First-principles data

TiGeC2 (P63mc), biaxial ε_∥ = +0.8%, (0001) plane | DFT (LDA) | strain energy 1.709 meV atom⁻¹ | avg. in-plane stress (+ = tension) 3.042 GPa
NiCuSe2S2 (P2/m) | DFT-PBE | DOS within ~0.2 eV of E_F 0.579 states/eV per atom
Ni3Ga2Sb2 (C2/m), +3% uniaxial strain parallel to [100] | DFT-PBE | longest Ga–X distance (X = first-shell neighbor) 2.490 Å | mean ε_trans -0.747 %
Li2AuGe (F-43m) | DFT-PBEsol | density 8.008 g/cm³ | average nearest-neighbour interatomic distance 2.673 Å | cell length a 6.172 Å | ⟨d_NN⟩ (Ge site, 8-fold coordination) 2.673 Å [observed: a = 6.17 Å (diffraction)]